B$_2$ONF (space group Cmcm) by r²SCAN+rVV10 => volume 10.2 Å³/atom
Pt$_8$Ag$_{14}$F (space group P2/m) by DFT-r2SCAN => volume 16.3 Å³/atom
SnV2O7 (space group Pa-3) by r²SCAN+U => volume 16.9 Å³/atom
LaScSe3 (space group Cmcm), no spin by r²SCAN+rVV10 => volume 25.0 Å³/atom
Ba4Al6O13 (space group I-43m) by DFT-r2SCAN => volume 17.6 Å³/atom
GdIn17As6Se36 (space group P1) by r²SCAN+rVV10 => volume 26.1 Å³/atom
LiMg$_6$Ni (space group I4/mmm) by DFT-r2SCAN => volume 18.9 Å³/atom
Sc$_6$Pd$_7$Al$_{16}$ (space group Fm$\bar{3}$m) by DFT-r2SCAN => volume 16.7 Å³/atom
ZnGa6Ge2S14 (space group C2) by DFT-r2SCAN => volume 21.7 Å³/atom
ordered Cs$_{4.5}$K$_{1.5}$MnW$_2$O$_{12}$ (space group P$\bar{1}$) by r²SCAN+U => volume 21.4 Å³/atom
2H-zinc sulfide by r²SCAN+rVV10 => volume 19.4 Å³/atom [experiment: volume 19.81 Å³/atom (diffraction)]
Ta$_2$WSi$_4$As$_2$ (space group I4/mmm), NM calculation by r²SCAN+rVV10 => volume 14.8 Å³/atom
K$_9$Hg$_5$TlTe$_5$ (space group P4$_2$/m) by r²SCAN+rVV10 => volume 34.1 Å³/atom
TlTaF$_8$ (space group P$\bar{1}$) by DFT-r2SCAN => volume 18.0 Å³/atom
Ru$_3$As$_2$P (space group Pnma) by DFT-PBEsol => volume 14.4 Å³/atom
LiFeGeO$_4$ (space group Pnma) by r²SCAN+U => volume 10.5 Å³/atom
cadmium iodide (CdI$_2$) (space group Ibam) by HSE06+D3 => volume 37.8 Å³/atom [experiment: CdI2 (P3m1): volume 35.47 Å³/atom (diffraction)]
YSn4Te2 (space group P-3m1) by DFT-PBEsol => volume 35.5 Å³/atom
Li9Sr8MgGa8Al12Si2N31 (space group P1) by DFT-r2SCAN => volume 11.9 Å³/atom
Li$_{14}$Cu$_{12}$Te$_{13}$ (space group R3) by r²SCAN+rVV10 => volume 18.7 Å³/atom
AlB$_4$ (space group Pnma) by DFT-r2SCAN => volume 8.7 Å³/atom
B$_7$AsP$_6$ (space group C2) by DFT-r2SCAN => volume 11.9 Å³/atom
Sc$_3$IrMo$_4$O$_{16}$ (space group Immm) by r²SCAN+U => volume 11.4 Å³/atom
CdAl$_2$B$_3$ (space group P$\bar{3}$m1) by DFT-r2SCAN => volume 11.5 Å³/atom
HfTi$_2$Pb$_2$C$_2$ (space group R$\bar{3}$m) by DFT-r2SCAN => volume 17.5 Å³/atom
Mg$_{15}$NiO$_{16}$ (space group P4$_2$/mmc) by r²SCAN0 => volume 9.2 Å³/atom
LiBiO2(OH)2 (space group P21/c) by r²SCAN+rVV10 => volume 9.7 Å³/atom
Gd$_6$MnO$_{12}$ (space group R$\bar{3}$) by DFT-r2SCAN => volume 13.6 Å³/atom
ZnSi3C2N2 (space group P-4m2) by DFT-r2SCAN => volume 10.3 Å³/atom
La$_5$Y$_3$O$_{12}$ (space group I2$_1$2$_1$2$_1$) by DFT-HSE06 => volume 16.9 Å³/atom
ReAu5Bi3Sb3As6 (space group P-3) by DFT-r2SCAN => volume 23.1 Å³/atom
YBiAl$_2$O$_6$ (space group Pmc2$_1$) by DFT-r2SCAN => volume 10.5 Å³/atom